Computed values

## Nb5TaN6 (P-62m), +1.6% biaxial strain in the (0001) plane
r2SCAN results
electronic density of states near the Fermi level (within about 0.4 eV): 0.195 states/eV per atom

## GaAlSc2O6 (R3), -1.2% biaxial strain in the (0001) plane
SevenNet-l3i5 (machine-learned potential) results
atomic volume: 10.4 Å^3/atom

## MnTe (Cmcm)
LDA results
net magnetization: 0.00 μ_B/atom

## SnBaSO6 (F-43m)
LDA results
incompressibility: 152 GPa

## β-quartz GeO2 (P6222), at 8 GPa
rigid-ion Morse (force field) results
atomic volume: 16.0 Å^3/atom
experiment: GeO2 (P42/mnm) at ambient pressure: volume 9.23 Å³/atom (diffraction)

## ZrS2 (P21/c), -1.2% biaxial strain in the (001) plane
MACE-MPA-0+D3(BJ) (machine-learned potential) results
atomic volume: 19.1 Å^3/atom

## zinc-blende AlSb, -4.5% biaxial strain in the (001) plane, other dimensions held
r²SCAN+rVV10 results
calculated lowest direct band-gap energy E_dir: 2.743 eV
experiment: unstrained AlSb (zincblende, F-43m): smallest direct gap 2.2 eV (300 K)

## Ge2Si3O10 (C2)
PBEsol results
average electron effective mass: 0.70 mₑ

## Ti4CaSrBa2O12 (I4/mmm), -3% biaxial strain in the (110) plane, other dimensions held
PBEsol results
average of the two in-plane principal stresses (tension taken as positive): -15.21 GPa

## V2GdLaO6 (P4/mmm)
r2SCAN results
remark: not the ground state; doubtful
net magnetization: 1.09 μ_B/atom

## GeSb2Se2Te2 (Imm2)
PBEsol results
E_form: -0.08 eV atom⁻¹

## monoclinic ZrO2 (P21/c), +1.5% biaxial strain in the (001) plane
LDA results
directional harmonic mean hole mass ⟨1/m_h*⟩⁻¹: 2.393 mₑ
E_strain: 6.733 meV per atom
average of the two in-plane principal stresses (tension taken as positive): 6.240 GPa

## WSnO5 (I4mm), at 2 GPa
PBEsol results
relative volume change: -1.754 %

## V2O5 (Cmmm), on the lattice of Ta2O5
PBE+U results
remark: doubtful: so small a gap may close between the k-points
calculated band gap: 0.03 eV
experiment: unstrained V2O5 (orthorhombic Pmmn): optical gap 2.11 eV (powder, 300 K, UV-vis diffuse reflectance)

## Mo2W2S3Se5 (Pm), +2.4% biaxial strain in the (001) plane
PBE+D3(BJ) results
atomic volume: 19.7 Å^3/atom

## PbCs2GeI6 (P4/mmm)
HSE06 results
calculated lowest direct band-gap energy E_dir: 1.457 eV